[PBEsol] Sr2OsGaO6 (Fm-3m) (remark: not the ground state): largest spin moment on one atom = 1.182 μB
[PET-OMat-S (machine-learned potential)] α-MoB2 (P6/mmm): bulk modulus = 281 GPa; vs experiment: bulk modulus 317 GPa (powder, synchrotron XRD in a diamond anvil cell to 32.1 GPa)